DFT results

## alpha′-Ag3In
PET-OMat-S (machine-learned potential) results
polycrystalline shear modulus in the Voigt-Reuss-Hill approximation: 12.17 GPa
aggregate Young's modulus Y (VRH): 34.67 GPa
elastic stiffness c11: 78.27 GPa
elastic stiffness c12: 75.24 GPa
elastic stiffness c44: 33.65 GPa
Poisson's ratio (Voigt–Reuss–Hill average): 0.424
experiment: Ag3In (alloy, P63/mmc): Young's modulus = 82.3 GPa (303 K, nanoindentation)

## ordered In0.75Ga0.25Te0.25Se0.75 (space group No. 156)
PET-OMat-S+D3(BJ) (machine-learned potential) results
polycrystalline shear modulus in the Voigt-Reuss-Hill approximation: 16.06 GPa
aggregate Young's modulus Y (VRH): 40.72 GPa
elastic stiffness c11: 64.79 GPa
elastic stiffness c12: 22.17 GPa
elastic stiffness c13: 13.95 GPa
elastic stiffness c33: 41.79 GPa

## Ga3BAs4 (space group No. 215)
PBE results
polycrystalline shear modulus in the Voigt-Reuss-Hill approximation: 48.68 GPa
aggregate Young's modulus Y (VRH): 119.9 GPa
elastic stiffness c11: 122.4 GPa
elastic stiffness c12: 50.52 GPa
elastic stiffness c44: 59.67 GPa

## MnFePt3Ni3 (space group No. 115)
PET-OMat-S (machine-learned potential) results
polycrystalline shear modulus in the Voigt-Reuss-Hill approximation: 85.10 GPa
aggregate Young's modulus Y (VRH): 220.3 GPa
elastic stiffness c11: 248.7 GPa
elastic stiffness c12: 148.0 GPa
elastic stiffness c13: 138.4 GPa
elastic stiffness c33: 259.6 GPa

## zinc-blende AlP (space group No. 216), keeping the GaP lattice
PBE results
polycrystalline shear modulus in the Voigt-Reuss-Hill approximation: 47.32 GPa
aggregate Young's modulus Y (VRH): 118.6 GPa
elastic stiffness c11: 123.2 GPa
elastic stiffness c12: 58.41 GPa
elastic stiffness c44: 61.00 GPa

## NaAs (space group No. 19)
BLYP results
polycrystalline shear modulus in the Voigt-Reuss-Hill approximation: 8.96 GPa
aggregate Young's modulus Y (VRH): 23.44 GPa
Poisson's ratio (Voigt–Reuss–Hill average): 0.308
polycrystalline longitudinal elastic wave velocity v_l: 3.233 km s⁻¹
transverse acoustic velocity v_T in polycrystalline form: 1.704 km s⁻¹

## MnCo (space group No. 221)
PET-OMat-S (machine-learned potential) results
polycrystalline shear modulus in the Voigt-Reuss-Hill approximation: 96.32 GPa
aggregate Young's modulus Y (VRH): 242.2 GPa
elastic stiffness c11: 264.1 GPa
elastic stiffness c12: 117.3 GPa
elastic stiffness c44: 115.5 GPa
Poisson's ratio (Voigt–Reuss–Hill average): 0.257

## NiAgCu2 (space group No. 123)
MACE-MPA-0 (machine-learned potential) results
polycrystalline shear modulus in the Voigt-Reuss-Hill approximation: 48.00 GPa
aggregate Young's modulus Y (VRH): 128.1 GPa
elastic stiffness c11: 169.3 GPa
elastic stiffness c12: 103.1 GPa
elastic stiffness c13: 116.9 GPa
elastic stiffness c33: 149.3 GPa